Ag5Ge2 [R-3m], -1% biaxial strain in the (10-10) plane
functional: PET-OMat-S (machine-learned potential)
volume: 19 Å³ per atom

double perovskite Cs₂AgInF₆, -1.5% uniaxial strain along [001]
functional: MACE-MPA-0 (machine-learned potential)
volume: 20 Å³ per atom

BaTeSe [Fmmm, #69], +0.5% biaxial strain in the (010) plane
functional: vdW-DF
volume: 39 Å³ per atom

hcp platinum
functional: PET-MAD-S 1.6 (machine-learned potential)
volume: 16 Å³ per atom
expt.: Pt (Fm-3m): volume 15.08 Å³/atom (diffraction)

NiCu₂Al₃ [P4/mmm, #123]
functional: PET-OMat-S (machine-learned potential)
volume: 13 Å³ per atom

ordered Si₀.₅Ge₀.₅ [P6₃/mmc, #194], +2.4% uniaxial strain along [11-20]
functional: GFN1-xTB (tight binding)
volume: 23 Å³ per atom

ordered WSe₁.₅Te₀.₅ [P-6m2, #187], P3m1 order with 15% unlike pairs
functional: PBE+D3(BJ)
volume: 21 Å³ per atom

Ge₂SiC [P3m1, #156], at 16 GPa
functional: PBE
volume: 16 Å³ per atom

hexagonal diamond tin, started as P63/mmc
functional: MACE-MPA-0 (machine-learned potential)
volume: 36 Å³ per atom
expt.: Sn (I41/amd): volume 27.06 Å³/atom (298 K, diffraction)

fluorite-type cobalt disilicide [Fm-3m, #225], at 12 GPa
functional: SCAN
volume: 12 Å³ per atom
expt.: CoSi2 (Fm-3m) at ambient pressure: volume 12.87 Å³/atom (diffraction)

GeCO4 [F-43m]
functional: LDA
volume: 15 Å³ per atom

zirconium germanate [Cmmm, #65]
functional: PET-OMAD-S (machine-learned potential)
volume: 11 Å³ per atom
expt.: ZrGeO4 (I41/a): volume 10.41 Å³/atom (diffraction)

TiNbO₄ [Pca2₁, #29], -1.2% biaxial strain in the (100) plane
functional: MACE-MPA-0 (machine-learned potential)
volume: 12 Å³ per atom

rutile-type iridium oxide, at 8 GPa
functional: vdW-DF2
volume: 11 Å³ per atom
expt.: IrO2 (P42/mnm) at ambient pressure: volume 10.68 Å³/atom (diffraction)

silver orthoborate [R32, #155], -1.2% uniaxial strain along [0001]
functional: r2SCAN
volume: 13 Å³ per atom
expt.: unstrained Ag3BO3 (R32): volume 13.59 Å³/atom (diffraction)

lithium bismuthide [Fm-3m, #225], at 2 GPa
functional: PBE
volume: 18 Å³ per atom